TiGeSb (P4/nmm): theory against experiment

Volume: calculated: r2SCAN+rVV10 18.62 Å³/atom; rev-vdW-DF2 19.48 Å³/atom; SevenNet-0 (machine-learned potential) 19.07 Å³/atom; DFT-r2SCAN 18.82 Å³/atom; PET-OMat-S (machine-learned potential) 19.12 Å³/atom; DFT-PBEsol 18.3 Å³/atom; DFT-PBE 19.12 Å³/atom | experiment: 18.76 Å³/atom (295 K, diffraction)
Lattice constant c: calculated: DFT-PBEsol 8.146 Å | experiment: 8.214 Å (295 K, diffraction)
Lattice constant a: calculated: DFT-PBEsol 3.675 Å | experiment: 3.702 Å (295 K, diffraction)